## Cs₂HgSe (Fm3̄m)
r²SCAN results
formation energy: -0.94 eV/atom

## HfMo2N2 (Immm)
GGA-PBEsol results
formation energy: -0.78 eV/atom

## Li₂YAlO₄ (I4̄2m)
evGW0@r2SCAN results
calculated energy band gap: 7.63 eV

## AgCuAsO4 (I-4), +1.5% shear strain between [100] and [001]
GGA-PBEsol results
remark: without LO-TO splitting
ω_max(Γ): 740 cm⁻¹

## AlB₃P₂As₂ (P3m1), biaxially strained by +2% in the (0001) plane, cell otherwise fixed
HSEsol results
remark: doubtful
calculated energy band gap: 0.21 eV

## nickel monoboride (NiB) (P6₃/mmc)
GGA-PBEsol results
mean density of states in a window of roughly ±0.2 eV centred on EF: 0.606 states/eV per atom
average electron speed at the Fermi level: 3.552 10⁵ m/s
free-carrier plasma energy averaged over all directions: 6.062 eV
free-carrier plasma energy in the ab plane: 6.165 eV
intraband plasma energy for polarisation parallel to the c axis: 5.852 eV
ρ × λ (directional average): 7.117 10⁻¹⁶ Ω m²

## Zn₂SeTe (P3m1)
GGA-PBEsol results
formation energy: -0.50 eV/atom

## SrLaO4 (Cm), +2.25% biaxial strain in the (100) plane
PET-OMat-S (machine-learned potential) results
remark: without LO-TO splitting
ω_max(Γ): 1037 cm⁻¹

## Ag₂AuSn₂ (P3m1), constrained to the Pd₂AuSn₂ lattice
r²SCAN results
out-of-plane (c-axis) ρλ product: 17.78 10⁻¹⁶ Ω m²

## BaCrSO (P2₁/m)
AM05 results
mean density of states in a window of roughly ±0.4 eV centred on EF: 0.668 states/eV per atom
largest local spin magnetic moment μ_spin: 2.506 μB

## NiZrO₃ (R3̄)
rigid-ion Morse (force field) results
lowest q = 0 optical phonon frequency ν_opt (minus sign if imaginary): 152.8 cm⁻¹

## CaMg₂Al₂N₄ (Cm)
r²SCAN results
average volume per atom: 12.0 Å³ per atom

## V₃Al (Cmmm)
LDA results
mean density of states in a window of roughly ±0.2 eV centred on EF: 1.252 states/eV per atom
average electron speed at the Fermi level: 2.703 10⁵ m/s

## iron diboride (FeB₂) (Pmmn)
LDA results
average volume per atom: 7.3 Å³ per atom
expt.: FeB2 (P6/mmm): volume 8.12 Å³/atom (diffraction)

## CdHg₂S₃ (Imm2)
PET-OMat-S (machine-learned potential) results
Voigt–Reuss–Hill shear modulus: 17.31 GPa
isotropic Young's modulus in the Voigt–Reuss–Hill (VRH) scheme: 46.57 GPa
Poisson's ratio (Voigt–Reuss–Hill average): 0.345
vL (polycrystal): 3.402 km/s
shear sound speed (polycrystalline): 1.655 km/s
Debye temperature from elastic wave velocities: 185.2 K

## TaNbW₆ (P4/mmm)
WC+SOC results
mean density of states in a window of roughly ±0.2 eV centred on EF: 0.387 states/eV per atom